tetragonal MnGa2O2F4 [#136] by r²SCAN => density 5.02 g/cm3, decomposition energy ΔE_d (compound minus competing phases) 96 meV atom⁻¹, cohesive energy 4.51 eV atom⁻¹
wurtzite-derived Zn3MoN4 by HISS => band gap calculated with HISS 3.79 eV, theoretical difference between the lowest direct and fundamental band gaps (E_dir − E_g) in HISS 0.27 eV
rhombohedral Sr3Ir2O9 [#167] by r²SCAN => maximum local magnetic moment 0.93 μB, saturation magnetization 0.00 T, FM stabilisation energy against the most favourable competing order -92 meV per magnetic atom
triclinic Bi3Mo2AsO12 [#1] by r²SCAN's bands fitted to HSE06's (with spin-orbit coupling) => SOC-included HSE06 gap of the input bands 3.21 eV
orthorhombic MgAg6Sn [#25], (211) face by r²SCAN => specific surface energy 0.85 J m⁻²
cubic Nb3Al2C [#213] by r²SCAN => bulk modulus B_0 199 GPa
orthorhombic Nb7B4C4 [#71] by r²SCAN => plasma energy ħω_p (r2SCAN) 3.83 eV, r2SCAN resistivity of a square wire of width 8 nm at 300 K 37.4 micro-ohm cm, r2SCAN electron-phonon resistivity at 77 K in the Ziman approximation 2.92 micro-ohm cm, Drude relaxation time at 300 K (r2SCAN) 12.0 fs, phonon-limited (1/ρ)(dρ/dT) at T = 300 K from r2SCAN 0.421 % per K, ρ_max/ρ_min over crystal directions in r2SCAN 3.24
inverse spinel Zn2SnO4 [Imma] by r²SCAN+rVV10 => V/N 11.5 Å^3/atom
tetragonal RePd [#123] by r²SCAN => magnetic moment 0.00 Bohr magnetons per atom
monoclinic CdC6O2N10H8 [#14] by r²SCAN+rVV10 => G 5 GPa, tensile modulus 13 GPa
monoclinic Li5NbO5 [#12], (33-1) face by r²SCAN => specific surface energy 0.74 J m⁻²
Ga2GeSe [I-42d] by QSGW with the vertex => bandgap E_g (QSGW + vertex) 1.45 eV, smallest direct gap in vertex-corrected quasiparticle self-consistent GW 1.45 eV
rhombohedral SrNi4O8 [#166], temperature: 300, grain: 50 by Boltzmann equation in PET-OMat, on a structure that the potential relaxed and DFT didn't => average phonon linewidth as a percentage of frequency at 300 K from a BTE calculation with a machine learning potential (MLP) 1.74 %, relative coherence contribution to the lattice thermal conductivity at 300 K (BTE, machine-learned potential) 7.84 %, four-phonon scattering fraction for heat-carrying phonons at 300 K (BTE, MLIP) 1.7 %, cutoff MFP giving half of the total lattice thermal conductivity at 300 K by the BTE with a machine-learned force field 11.9 nm
hexagonal scandium oxysulfide (Sc2O2S) [#194] by HSE => theoretical E_g^dir 3.77 eV
Sc4GeSe3 [I4/mmm] by r²SCAN => bandwidth of hyperbolic dispersion 0.00 eV, chroma in the L*a*b* color space 1, lightness in CIE L*a*b* colour space 65, redness (a*) -1, CIELAB yellow-blue coordinate b* 0.0, smallest eigenvalue of the plasma frequency tensor 3.50 eV
tetragonal Cs2HgGeTe4 [#121] by r²SCAN+rVV10 => frequency of the lowest Γ-point optical mode 26 cm⁻¹, highest phonon frequency at Γ with the non-analytical term correction 231 cm⁻¹
rhombohedral magnesium orthotellurate (Mg3TeO6) [#148], temperature: 300, grain: 20 by Boltzmann equation in PET-OMat, on a structure that the potential relaxed and DFT didn't => direction-averaged κ_L for 20 nm grains at 300 K from the phonon BTE with an MLIP 3.02 W/(m K)
pyrite-type rhodium diselenide by r²SCAN => formation energy -0.46 eV atom⁻¹
tetragonal MgCdGe2P4 [#82] by r²SCAN => density 3.79 g/cm3, decomposition energy ΔE_d (compound minus competing phases) 0 meV atom⁻¹, cohesive energy 3.30 eV atom⁻¹
trigonal MgZn4Te5 [#156] by r²SCAN => bulk modulus B_0 46 GPa
Zr2P [P-62m], (11-20) surface by r²SCAN => specific surface energy 1.76 J m⁻²
monoclinic SrBiO3 [#14] by the Bethe-Salpeter equation for an X-ray absorption spectrum (on r²SCAN's bands) (remark: at one of O's 3 sites) => X-ray absorption cross section at the first maximum of the oxygen K edge from the Bethe–Salpeter equation 1.34 Mb
tetragonal MgMnGe [#129] by r²SCAN => maximum local magnetic moment 3.58 μB, saturation magnetization 0.00 T, magnitude of the spin polarisation of the Fermi-level density of states 0.00 %, FM stabilisation energy against the most favourable competing order -150 meV per magnetic atom; vs experiment: ordered moment 3.3 μB (powder, for Mn, 2 K, neutron diffraction)
cubic cadmium peroxide by HSE => theoretical E_g^dir 3.19 eV, theoretical E_gap with SO coupling 3.15 eV